How well do first-principles methods describe C8H7N3O4 (P-1)?

Volume. Calculations give 9.24 Å³/atom with r2SCAN+rVV10. Experiment gives 9.81 Å³/atom (296 K, diffraction).